{"compound": "Bi6Cu3S10I", "space_group": "Pnma", "method": "optB86b-vdW", "cell volume per atom [Å^3/atom]": 24, "experiment": "volume = 23.98 Å³/atom (296 K, diffraction)"}
{"compound": "CdCl2-type CoCl2", "space_group": "R-3m", "method": "PBE0", "static dielectric constant ε0": 5}
{"compound": "monazite-type europium phosphate", "method": "HSE06 hybrid DFT", "spin moment per Eu atom [μ_B]": 5.92}
{"compound": "T′-neodymium cuprate", "space_group": "I4/mmm", "system": "geometry optimized at the r²SCAN+U level", "method": "r2SCAN+U with independent particles and HSE06's gap, at 589 nm", "optical refractive index": 2.27, "birefringence δ": 0.383}
{"compound": "kyawthuite (BiSbO4)", "space_group": "C2/c", "method": "revPBE", "enthalpy of formation [eV per atom]": -1.2}
{"compound": "defect stannite HgIn2Te4", "method": "HSE06+D3", "single-crystal elastic constant C33 [GPa]": 46.1, "single-crystal elastic constant C44 [GPa]": 22.7, "single-crystal elastic constant C66 [GPa]": 29.7, "experiment": "C33 = 44.7 GPa (defect stannite, single crystal, ultrasonic pulse superposition), C44 = 21.4 GPa (defect stannite, single crystal, 77 K, ultrasonic), C66 = 24.1 GPa (defect stannite, single crystal, 77 K or room temperature, ultrasonic pulse superposition)"}
{"compound": "KNbO3", "space_group": "Pm-3m", "method": "r2SCAN0", "cell volume per atom [Å^3/atom]": 12, "experiment": "KNbO3 (P4mm): volume = 12.98 Å³/atom (diffraction)"}
{"compound": "CsCl-type TlBr", "space_group": "Pm-3m", "method": "r2SCAN meta-GGA", "frequency of the highest optical mode at Γ with LO–TO splitting [1/cm]": 109, "wavenumber of the LO mode at the zone centre [1/cm]": 109, "experiment": "zone-centre LO phonon = 101 cm⁻¹ (infrared reflectivity oscillator fit)"}
{"compound": "tetragonal cadmium phosphide", "system": "based on the r2SCAN crystal structure", "method": "r2SCANh", "calculated direct band gap [eV]": 0.82, "experiment": "band gap = 0.55 eV (tetragonal)"}
{"compound": "buetschliite (K2Ca(CO3)2)", "method": "DFT (PBEsol)", "single-crystal elastic constant C33 [GPa]": 50.6, "single-crystal elastic constant C44 [GPa]": 13.5, "single-crystal elastic constant C66 [GPa]": 41.1}
{"compound": "magnesium indium sulfide (MgIn2S4)", "space_group": "Imma", "method": "RPBE", "enthalpy of formation [eV per atom]": -0.8}
{"compound": "C15 CePt2", "method": "DFT (PBE)", "cell volume per atom [Å^3/atom]": 20}
{"compound": "Li2In2GeSe6", "space_group": "Cc", "method": "HSEsol", "cell parameter a [Å]": 12.690, "unit-cell edge length b [Å]": 7.449, "length of lattice vector c [Å]": 12.626, "angle β between lattice vectors a and c [°]": 109.91, "experiment": "a = 12.723, b = 7.453, c = 12.67 Å (single crystal, 296 K, single-crystal diffraction, on the paper's own axes)"}
{"compound": "YbIn3", "space_group": "Pm-3m", "method": "PBE+D3", "longitudinal velocity of sound [km/s]": 3.27, "shear wave velocity [km/s]": 1.93, "Debye temperature [K]": 220}
{"compound": "TiAu2", "space_group": "I4/mmm", "method": "BEEF-vdW", "cell parameter a [Å]": 3.479, "length of lattice vector c [Å]": 8.724, "experiment": "a = 3.43, c = 8.538 Å (diffraction)"}
{"compound": "Cr23C6", "space_group": "Fm-3m", "method": "HSE06+D3", "calculated energy band gap [eV]": 0.0, "experiment": "band gap = 0 eV (metallic, no gap)"}
{"compound": "chalcopyrite copper gallium sulfide", "space_group": "I-42d", "method": "revPBE+D3", "remark": "the highest of several in any direction", "wavenumber of the LO mode at the zone centre [1/cm]": 396}
{"compound": "rocksalt europium sulfide", "method": "rev-vdW-DF2", "longitudinal velocity of sound [km/s]": 4.26, "shear wave velocity [km/s]": 2.59, "Debye temperature [K]": 287, "experiment": "Debye temperature = 280 K (cubic)"}
{"compound": "LuCo3", "space_group": "R-3m", "method": "optB88-vdW", "spin moment per Lu atom [μ_B]": 0.15, "spin moment per Co atom [μ_B]": 1.47}
{"compound": "ThMn12-type titanium beryllide", "method": "revTPSS", "enthalpy of formation [eV per atom]": -0.1}
{"compound": "hübnerite (manganese tungstate)", "method": "HSE06+D3", "remark": "D3 may have made this false", "electronic dielectric constant": 4.75, "experiment": "electronic permittivity = 5.48 (monoclinic wolframite-type, single crystal, along b, 10 K, polarized infrared reflectivity)"}
{"compound": "Sr(N3)2", "space_group": "Fddd", "method": "PBE0", "cell parameter a [Å]": 6.119, "unit-cell edge length b [Å]": 11.576, "length of lattice vector c [Å]": 12.017, "experiment": "a = 6.12, b = 11.546, c = 11.826 Å (single crystal, single-crystal X-ray diffraction, on the paper's own axes)"}
{"compound": "gamma'-molybdenum monocarbide", "method": "revPBE", "cell parameter a [Å]": 3.021, "length of lattice vector c [Å]": 10.725, "experiment": "a = 2.932, c = 10.97 Å (γ', TiP type, probably stabilised by oxygen or other impurities)"}
{"compound": "trirutile zinc tantalate", "method": "PBE+D3", "electronic dielectric constant": 5.56}
{"compound": "zinc telluride (ZnTe)", "space_group": "F-43m", "system": "after r2SCAN+rVV10 structural relaxation", "method": "DD-RSH-CAM with spin-orbit coupling", "calculated energy band gap [eV]": 2.5, "experiment": "band gap = 2.26 eV (cubic, 300 K)"}
{"compound": "chalcopyrite magnesium silicon phosphide", "system": "based on the r2SCAN crystal structure", "method": "an optimally tuned hybrid", "calculated direct band gap [eV]": 2.22, "experiment": "band gap = 2.03 eV (chalcopyrite)"}
{"compound": "B2 cesium iodide", "method": "DFT (PBE)", "remark": "without LO-TO splitting", "highest Γ-point phonon frequency [1/cm]": 46, "experiment": "highest zone-centre phonon = 63.7 cm⁻¹ (give or take 1.7)"}
{"compound": "corundum-type Mg4Ta2O9", "space_group": "P-3c1", "system": "based on the r2SCAN crystal structure", "method": "HSE06 hybrid DFT", "calculated energy band gap [eV]": 6.0}
{"compound": "hcp Ho", "space_group": "P63/mmc", "method": "r2SCAN+rVV10", "remark": "4f moments left out", "spin moment per Ho atom [μ_B]": 0.34, "experiment": "ordered moment = 10 μB (hcp, for Ho, approximate)"}
{"compound": "Sr-122 (SrFe2As2)", "space_group": "I4/mmm", "method": "revPBE", "remark": "without LO-TO splitting", "highest Γ-point phonon frequency [1/cm]": 263, "experiment": "highest zone-centre phonon = 264 cm⁻¹ (tetragonal ThCr2Si2 type, 300 K, polarized Raman scattering)"}
{"compound": "orthorhombic iron diselenide", "method": "revPBE", "G (polycrystalline average) [GPa]": 88.7, "isotropic Young's modulus [GPa]": 210, "Poisson's ratio of a randomly oriented polycrystal": 0.186, "single-crystal elastic constant C11 [GPa]": 208, "single-crystal elastic constant C12 [GPa]": 38.5, "single-crystal elastic constant C13 [GPa]": 76.7}
{"compound": "EuIrGe3", "space_group": "I4mm", "method": "DFT-LDA", "cell volume per atom [Å^3/atom]": 19}